LDA (VWN) run on Te2As2S [R-3m], at 1 GPa finished: computed smallest valence-to-conduction band gap at the same k-point = 0.370 eV
r²SCAN+rVV10 run on Sc2TiN2 [Immm] finished: average volume per atom = 12.9 A^3/atom
SevenNet-l3i5 (machine-learned potential) run on Al3 Cu3 Pt2 [No. 189] finished: elastic stiffness coefficient c44 = 35.02 GPa, ν (Hill average) = 0.373, polycrystalline longitudinal elastic wave velocity vl = 4.010 km/s, transverse sound velocity vt of the polycrystalline aggregate = 1.803 km/s, Debye temperature from elastic constants = 248.9 K
PBEsol run on Be1 Cd1 S4 Zn2 [No. 160] finished: hole effective mass mh* harmonically averaged over directions = 0.512 m_0, Hill-averaged shear modulus GH = 30.51 GPa, VRH Young's modulus = 80.63 GPa, elastic stiffness coefficient c11 = 115.5 GPa, elastic stiffness coefficient c12 = 50.65 GPa
r²SCAN run on C1 Ge9 [No. 160], -1.6% uniaxial strain along [0001] finished: strain averaged over the two transverse directions = 0.269 %
HSE06 run on CuAu-I-type PtMn, +1.6% uniaxial strain along [001] (remark: doubtful: the run may have ended in a false, metastable or unconverged electronic or spin state) finished: density of states within about 0.4 eV of the Fermi energy = 0.257 states/eV per atom, highest phonon frequency at q = 0 for the cell used in the calculation = 226.3 1/cm, largest single-site spin moment (m_max) = 4.416 μB [experimental value: unstrained PtMn (tetragonal, P4/mmm): ordered moment = 4.3 μB (for Mn, 290 K)]
MACE-MPA-0 (machine-learned potential) run on Cu2 Si1 [No. 189] finished: formation energy from the elements = -0.01 eV per atom
HSE06 run on Ga2 Sc1 Sr1 Zn2 [No. 164] (remark: doubtful: it includes the strain energy of another functional's geometry) finished: formation energy from the elements = -0.50 eV per atom
DD-RSH-CAM+SOC run on Ga2Al5As7 [R3m] finished: computed band gap Eg = 1.87 eV
LDA run on Al1 Cs1 Te2 [No. 140] finished: formation energy from the elements = -0.81 eV per atom
SCAN run on Al1 O3 Pb1 [No. 162] finished: CBM effective mass = 0.11 m_0
MS-B86bl run on vacancy-ordered double perovskite Rb2SnCl6 finished: formation energy from the elements = -1.47 eV per atom [experimental value: formation enthalpy = -1529 kJ/mol (powder, 298 K, solution calorimetry)]
PET-OMat-S (machine-learned potential) run on La2IrTe [R-3m] finished: lowest q = 0 optical phonon frequency ν_opt (minus sign if imaginary) = 74.17 1/cm
mTASK run on Fe2Sb2O7 [C2/m] (remark: not the ground state) finished: magnetization M = 0.75 μ_B/atom
r²SCAN run on Si4CGe3 [Amm2], at 12 GPa finished: lattice parameter a = 3.606 Å, length of lattice vector b = 7.229 Å, lattice parameter c = 10.23 Å, mass density = 4.263 g cm⁻³, nearest-neighbor distance averaged over all atoms = 2.101 Å, shortest Si–neighbor distance in the first coordination shell = 1.920 Å
MACE-MPA-0 (machine-learned potential) run on Al2 As4 B1 In1 [No. 160] finished: Hill-averaged shear modulus GH = 26.91 GPa, VRH Young's modulus = 71.70 GPa, elastic stiffness coefficient c11 = 113.8 GPa, elastic stiffness coefficient c12 = 55.95 GPa, elastic stiffness coefficient c13 = 44.11 GPa, elastic stiffness coefficient c33 = 126.0 GPa
HSE06 run on Hf4 Pd1 Pt1 [No. 123] finished: computed band gap Eg = 0.00 eV
PET-MAD-S 1.6 (machine-learned potential) run on ordered Cs0.5K0.5AuF4 [No. 44] finished: formation energy from the elements = -1.95 eV per atom
HSE06 run on Pb1 Sb3 Y4 Zr4 [No. 107] finished: computed band gap Eg = 0.00 eV
OFR2 run on Au4AgIn [C2/m] finished: formation energy from the elements = -0.11 eV per atom
PBEsol run on Al2 As1 In2 N3 [No. 25] (remark: without LO-TO splitting) finished: highest optical phonon frequency at Γ = 616 1/cm
HSE06 run on AuSbSe2 [R-3m] finished: computed band gap Eg = 0.59 eV
evGW0@r²SCAN run on B5N3PAs [Imm2], at 2 GPa finished: computed band gap Eg = 1.35 eV
r²SCAN+D3(BJ) run on Ga1 Se3 Sn1 [No. 162], +1.5% biaxial strain in the (0001) plane, other dimensions held (remark: without LO-TO splitting) finished: highest optical phonon frequency at Γ = 231 1/cm